Calculated properties

rev-vdW-DF2 run on TlGaCl₃F₃ (space group P1, No. 1) finished: theoretical bandgap energy = 1.16 eV
DFT (PBEsol) run on TaNbAsP₃ (space group Cm, No. 8) finished: theoretical bandgap energy = 0.00 eV
SCAN0 run on W₂Mo₂S₇Se (space group P3m1, No. 156), -0.75% equibiaxial strain in (0001) finished: theoretical bandgap energy = 2.12 eV
PBEsol+DMFT run on Hf₂NbGa (space group P4/mmm, No. 123) finished: theoretical bandgap energy = 0.00 eV
DFT (PBEsol) run on Tl2PdClBr3 (space group Amm2) finished: theoretical bandgap energy = 0.54 eV
hybrid DFT (HSE06) run on Ba₆Bi₃IBr₂ (space group C2/m, No. 12) finished: theoretical bandgap energy = 1.46 eV
MS-B86bl run on Be4IrGa (space group F-43m) (remark: doubtful: the gap is so narrow that the bands may be crossed or inverted) finished: theoretical bandgap energy = 0.02 eV
OFR2 run on HfZrPtTe₅S (space group Cm, No. 8) finished: theoretical bandgap energy = 0.17 eV
hybrid DFT (HSE06) run on PtTe2 (space group P-3m1), +1% uniaxial strain along [11-20], other dimensions held finished: theoretical bandgap energy = 0.00 eV; vs experimental value: PtTe2 (1T monolayer, P-3m1): band gap 0.51 eV (monolayer, film, scanning tunneling spectroscopy)
LC-ωPBE run on AgHg₂BSe₄ (space group I4̄, No. 82), +1.6% equibiaxial strain in (001) finished: theoretical bandgap energy = 4.95 eV
WC run on silver(II) sulfate (space group P1̄, No. 2), +3% equibiaxial strain in (010) finished: theoretical bandgap energy = 0.00 eV
BLYP run on calcium ferrite-type strontium indate, +1.6% equibiaxial strain in (001) finished: theoretical bandgap energy = 1.94 eV; vs experimental value: unstrained SrIn2O4 (tunnel structure, Pnma): band gap 3.6 eV